DFT results

CaCl₂ (Pa-3, no. 205) | r²SCAN | V/N: 26 Å³/atom; vs expt.: CaCl2 (Pnnm): volume 28.09 Å³/atom (diffraction)
Zn₅Mg₃B (P-62m, no. 189), wavelength: 633, thickness: 10 | PBEsol, for the best-conducting or the mean polarisation | first plasmon energy Ep (best-conducting or mean polarisation): 12.61 eV
Li2PdZnGa2 (P-3m1) | r²SCAN | incompressibility: 77 GPa
CaCs₂GeBr₆ (Fm-3m, no. 225) | HSE06 | calculated energy gap: 4.0 eV
NaTlB2S6 (P1) | DD-r2SCANH with spin-orbit coupling | DD-r²SCANH Eg(min. direct) − Eg(fundamental): 0.44 eV
HgPbRb₂Br₆ (Fm-3m, no. 225) | an optimally tuned hybrid (PBE-based, with a spin-orbit correction) | calculated Eg^dir − Eg (optimally tuned hybrid): 1.15 eV
Ba₂Sb (I4/mmm, no. 139) | r2SCAN+rVV10 | formation energy per atom: -1.1 eV atom⁻¹
Al₂Ti₅C₂N (R-3m, no. 166) | GGA-PBEsol | electron–phonon coupling constant times mean square phonon energy: 387 meV² | logarithmically averaged phonon energy ħω_log: 34.7 meV
ZrCaO₃ (R3c, no. 161) | GGA-PBEsol | formation energy per atom: -3.4 eV atom⁻¹; vs expt.: ZrCaO3 (Pnma): formation enthalpy -1776 kJ/mol (powder, 298.15 K, hydrofluoric acid solution calorimetry)
AuLaOTe (P4/nmm, no. 129) | r²SCAN | net spin moment: 0.0 Bohr magnetons per atom
Ba2Hg (I4/mmm) | r2SCAN+rVV10 | hyperbolic bandwidth: 0.00 eV | chroma √(a*² + b*²): 6 | perceptual lightness L*: 79 | a* (+ red, − green): 3 | CIELAB b*: 5 | lowest principal plasma energy: 3.26 eV
Zn₄PTe₂I (I-4, no. 82) | r²SCAN | clamped-ion permittivity ε∞ computed with the r2SCAN functional: 7.29
Ga₂Ba₃Ge₄O₁₄ (P321, no. 150) | r²SCAN (remark: without LO-TO splitting) | highest optical phonon frequency at Γ: 835 cm-1
wurtz-stannite AgCd2GaSe4 (Pmn21) | r2SCAN+rVV10 | mh* along the heaviest direction: 1.66 m_0 | splitting between the top two valence bands at the VBM: 0.10 eV | minimum energy separation to the next conduction band for states near the CBM: 1.35 eV | minimum splitting between the top two valence bands near the VBM: 0.02 eV | energy separation between the CBM and the opposite-spin conduction band edge: 0.00 eV | depth of the highest opposite-spin valence state below the valence band maximum: 0.00 eV
double perovskite NbScBa₂O₆ | r²SCAN | static k value: 48; vs expt.: NbScBa2O6 (phase not stated): static permittivity 35.7 (ceramic, microwave)
Ag₃TeI (R3, no. 146) | HSE06 | calculated energy gap: 1.6 eV
YScS3 (Pnma), temperature: 300 | Boltzmann equation in PET-MAD, on a structure that the potential relaxed and DFT didn't | MLIP-BTE ⟨κ_lat⟩ at room temperature: 2.20 W m⁻¹ K⁻¹ | largest eigenvalue of the κl tensor at room temperature (MLIP + BTE): 2.25 W m⁻¹ K⁻¹ | min. principal κL (300 K, BTE, MLIP): 2.12 W m⁻¹ K⁻¹ | lattice thermal conductivity anisotropy ratio κ_max/κ_min at room temperature (BTE, machine-learned potential): 1.06 | MLIP-BTE average κ_lat at room temperature with no isotope scattering: 2.21 W m⁻¹ K⁻¹ | phonon ⟨Γ/ω⟩ at room temperature (MLIP, BTE): 2.6 %
NbTa (Pm-3m, no. 221) | r²SCAN | net spin moment: 0.0 Bohr magnetons per atom
Mg2TiS4 (Cmmm) | HSE06 | formation energy per atom: -1.5 eV atom⁻¹
Tl₂SeO₃ (Cc, no. 9) | r²SCAN | mh* along the heaviest direction: 7.49 m_0 | density of states effective mass of holes mdh: 5.57 m_0 | splitting between the top two valence bands at the VBM: 0.30 eV | minimum splitting between the top two valence bands near the VBM: 0.05 eV | ⟨m*⟩(heavier carrier)/⟨m*⟩(lighter carrier): 2.33 | averaged effective mass of the heavier carrier type (electron or hole): 2.48 m_0
MgLi₃N (P-3m1, no. 164) | r²SCAN | net spin moment: 0.0 Bohr magnetons per atom
LaAgCs₂F₆ (Fm-3m, no. 225) | r²SCAN | net spin moment: 0.0 Bohr magnetons per atom
CaYTl2 (Fm-3m) | r²SCAN | theoretical density: 8.04 g/cm^3 | signed distance to the hull of all other phases (positive above): 30 meV/atom | cohesive energy (E_coh): 3.07 eV atom⁻¹ | DOS at the Fermi level: 0.53 per eV per atom
MgZnTe2 (I-42d) | HSE06 | calculated energy gap: 2.8 eV
La2YbPd2 (Cmmm) | GGA-PBEsol | bulk resistivity at room temperature: 49 μΩ·cm
PbLi₂TeO₆ (R3, no. 146) | r²SCAN | calculated energy gap: 1.6 eV
Ni₂YbSrN₂ (P-4m2, no. 115) | r²SCAN | maximum on-site magnetic moment: 0.54 Bohr magnetons | unsigned degree of spin polarisation at EF: 55 %
Na2Cd11 (Pm-3) | r²SCAN | V/N: 23 Å³/atom
Hf(BO3)F (Pmma) | HSE06 | calculated lowest direct bandgap: 6.20 eV | theoretical density: 5.28 g/cm^3 | signed distance to the hull of all other phases (positive above): 7 meV/atom
InPd₂Na (I4/mmm, no. 139), compare: elements | BEEF-vdW | DFT formation energy E_form (BEEF-vdW): -0.377 eV atom⁻¹ | BEEF-vdW ensemble standard deviation of the formation energy: 0.085 eV atom⁻¹
Cd5(BO3)3F (Cm) | DD-r2SCANH with spin-orbit coupling | calculated energy gap: 4.8 eV
Al₃CuAs₂Se₂ (P-4m2, no. 115) | r²SCAN | static k value: 10